First-principles data

We ran DFT (r2SCAN) on Zr2Rh3Cu4 (space group C2/m) and found that its energy of formation is -0.40 eV per atom. We ran DFT (r2SCAN) on orthorhombic Zr-Ti-Co compound ZrTiCo11 (space group Imm2) and found that its energy of formation is -0.11 eV per atom. We ran r2SCAN+rVV10 on hexagonal Rb6MnTe4 (rubidium manganese telluride) (space group P6_3mc) and found that its energy of formation is -1.15 eV per atom. When Y5P4Se (space group Immm) is calculated with DFT (r2SCAN), the energy of formation is -1.97 eV per atom. When monoclinic LaTmS3 (lanthanum thulium sulfide) (space group P2_1/m) is calculated with DFT (r2SCAN), the energy of formation is -2.48 eV per atom. When trigonal PbNiPuO6 (lead nickel plutonium oxide) (space group P-31c) is calculated with r2SCAN+U, the energy of formation is -1.77 eV per atom. We ran DFT (r2SCAN) on orthorhombic Sr-Zn-In compound Sr3Zn3In2 (space group Cmcm) and found that its energy of formation is -0.37 eV per atom. We ran DFT (r2SCAN) on orthorhombic ordered Ba0.75Sr0.25Sn3 (space group Pmm2) and found that its energy of formation is -0.46 eV per atom. We ran r2SCAN+rVV10 on Ca2Pb3SnTe6 (space group C2/m) and found that its energy of formation is -0.92 eV per atom. When orthorhombic Sr2DyCu2GaO7 (space group Ima2) is calculated with r2SCAN+U, the energy of formation is -2.44 eV per atom. We ran DFT (r2SCAN) on tetragonal Ni-Pt-Zn compound Ni2PtZn4 (space group I4/mmm) and found that its energy of formation is -0.29 eV per atom. We ran DFT (r2SCAN) on ErPaV2O8 (space group I-4) and found that its energy of formation is -3.29 eV per atom. We ran r2SCAN+rVV10 on K2TlNpSe4 (space group P2/m) and found that its energy of formation is -1.27 eV per atom. When monoclinic V7As4 (vanadium arsenide) (space group C2/m) is calculated with DFT (r2SCAN), the energy of formation is -0.54 eV per atom. When monoclinic C6ON4 (space group P2_1/c) is calculated with r2SCAN+rVV10, the energy of formation is 0.56 eV per atom. We ran DFT (r2SCAN) on L12 Pt3Ga and found that its energy of formation is -0.46 eV per atom. Experimentally, Pt3Ga (Pm-3m) has a formation enthalpy of -165 kJ/mol (powder, direct synthesis calorimetry at 1373 K).